Computed values

DFT-LDA gives TaSi4C5 (P3m1) a DOS within ~0.2 eV of EF of 0.291 states/eV per atom.
PET-OMAD-S (machine-learned potential) gives PdMo (Pmma) a B0 of 249 GPa.
HSE gives Mg4SnSiO8 (F-43m) a calculated minimum vertical band gap of 5.053 eV.
WC gives NiAs-type magnesium selenide (+2% biaxial strain in the (0001) plane) an E_strain of 7.084 meV/atom and a ⟨σ∥⟩ (tension positive) of 2.750 GPa.
GFN1-xTB (tight binding) predicts that Zr2S (Cmcm) has a cell volume per atom of 24.8 Å³ per atom.
GGA-PBEsol gives PbZnPAs (R3m) (on the lattice of ZnSnPAs) a DOS within ~0.2 eV of EF of 0.088 states/eV per atom.
r²SCAN gives Hg4MgSTe4 (I-4m2) (+0.75% biaxial strain in the (001) plane) (remark: doubtful: the gap is so narrow that the bands may be crossed or inverted) a calculated bandgap energy of 0.14 eV.
GGA-PBEsol gives La4NAsSb2 (P2/m) a Debye temperature (elastic) of 198.0 K.
HISS predicts that ordered SnSe0.75Te0.25 (R-3m) (+0.75% biaxial strain in the (0001) plane) has a calculated bandgap energy of 0.00 eV.
PET-OMat-S (machine-learned potential) predicts that Li2MgZnAs2 (P-4m2) has a B0 of 52 GPa.
r²SCAN+rVV10+SOC predicts that Ta3Si4 (I4/mmm) has a DOS within ~0.2 eV of EF of 0.380 states/eV per atom.
r²SCAN+rVV10 predicts that TiZr3P2Te4 (Pm) has a DOS within ~0.2 eV of EF of 0.384 states/eV per atom.
BEEF-vdW predicts that AgCuScNaCl6 (R3) (remark: doubtful) has a direction-averaged hole mass mh (harmonic mean) of 4.638 m_e.
vdW-DF2 gives PdPtTa2 (Amm2) a DOS within ~0.2 eV of EF of 1.155 states/eV per atom and an avg. Fermi velocity vF of 3.208 10⁵ m/s.
HSE gives ZrGeO4 (Cmmm) a calculated minimum vertical band gap of 3.130 eV.
HISS predicts that stannite-type copper zinc tin selenide has a cell volume per atom of 23.1 Å³ per atom. When it is measured, the volume is 22.93 Å³/atom (diffraction).
GGA-PBEsol predicts that NbCsRb2O4 (I-42m) has a GH of 7.35 GPa, a VRH-averaged elastic modulus E of 20.31 GPa, an elastic constant C11 of 46.76 GPa, an elastic constant C12 of 23.48 GPa and an elastic constant C13 of 26.86 GPa.
PET-OMat-S (machine-learned potential) gives Ti3SnC (Pm-3m) a cell volume per atom of 15.3 Å³ per atom.
EV93 predicts that InAl3AsSb3 (Cm) has a calculated bandgap energy of 1.16 eV.
GGA-PBEsol predicts that Ag2LaCa (Fm-3m) has a ΔEf of -0.29 eV atom⁻¹.
r²SCAN predicts that In3BN4 (P-43m) (remark: without LO-TO splitting) has a maximum zone-center phonon frequency (no LO-TO splitting) of 689 cm^-1.
HSE gives chalcopyrite ZnGeSb2 a calculated minimum vertical band gap of 0.489 eV and a direction-averaged hole mass mh (harmonic mean) of 0.071 m_e.
r²SCAN predicts that InBN2 (P-4m2) (+1.5% biaxial strain in the (110) plane) has an E_strain of 4.856 meV/atom and a ⟨σ∥⟩ (tension positive) of 5.320 GPa.
optB88-vdW predicts that Ga2BiLaO6 (Imm2) has a ΔEf of -2.32 eV atom⁻¹.
r²SCAN+D3(BJ) gives LuSb2O4Cl (P4/mmm) (+0.8% biaxial strain in the (100) plane) a calculated minimum vertical band gap of 1.873 eV.
DFT-LDA gives Be3HgTe4 (P-43m) (-1.5% biaxial strain in the (110) plane) a cell volume per atom of 23.7 Å³ per atom.
PET-OMAD-S (machine-learned potential) predicts that Mo2ZrN3 (P-6m2) has a cell volume per atom of 10.4 Å³ per atom.
LDA+SOC predicts that HfTe (I41md) has a cell volume per atom of 22.2 Å³ per atom.
r²SCAN predicts that NaCsS (R-3m) has a cell volume per atom of 34.6 Å³ per atom. In the lab, NaCsS (P4/nmm) shows a volume of 30.43 Å³/atom (diffraction).
vdW-DF-cx predicts that VTa2WC3 (R3m) has a DOS within ~0.2 eV of EF of 0.427 states/eV per atom.
r²SCAN predicts that TaCr2Mn (F-43m) (+2.4% biaxial strain in the (111) plane) has a lowest zone-centre optic mode frequency (negative when imaginary) of 213.4 cm^-1.
PET-OMat-S (machine-learned potential) predicts that ZnZrHfMg (P4mm) has a cell volume per atom of 20.5 Å³ per atom.